Computed values

Calculations on Heusler AlCo<sub>2</sub>Nb (No. 225) ([001], [110] shear strain component = +3%) with DFT (PBEsol) yield a magnetic moment of 0.50 μB/atom. When unstrained AlCo2Nb (Fm-3m) is measured, the saturation moment per atom is 0.3375 μB. Calculations on AuNi<sub>2</sub>Zn (No. 119) (in the unit cell of AuCu<sub>2</sub>Zn) with HISS yield a magnetic moment of 0.44 μB/atom. Calculations on Ba<sub>3</sub>FeNb<sub>2</sub>O<sub>9</sub> (No. 164) with r2SCAN meta-GGA yield a magnetic moment of 0.27 μB/atom. With HSE06 hybrid DFT, we obtain for MnCo2AgN (P4/mmm) a magnetic moment of 1.48 μB/atom. Calculations on FeNiP (No. 189) ([11-20], [0001] shear strain component = +5.4%) with DFT-LDA yield a magnetic moment of 0.40 μB/atom. With PBEsol+SOC, we obtain for CaVNiAs2 (I-4m2) (on the lattice of SrVNiAs2) a magnetic moment of 0.21 μB/atom. Calculations on FePd (No. 70) with BEEF-vdW yield a magnetic moment of 1.66 μB/atom. As measured, Fe0.5Pd0.5 (alloy, Fm-3m) has a saturation moment per atom of 1.604 μB. With HSE06 hybrid DFT, we obtain for CaO<sub>3</sub>V (No. 63) a magnetic moment of 0.20 μB/atom. Calculations on PdNi2Al (P4/mmm) (-0.5% uniaxial strain along [001]) with rSCAN yield a magnetic moment of 0.20 μB/atom. With HSE06 hybrid DFT, we obtain for Ag<sub>2</sub>AuMnS<sub>4</sub> (No. 121) a magnetic moment of 0.25 μB/atom. With DFT-LDA, we obtain for NiAg (R-3m) (remark: doubtful) a magnetic moment of 0.28 μB/atom. Calculations on AgSe<sub>2</sub>Tm (No. 113) with MGGAC yield a magnetic moment of 0.50 μB/atom.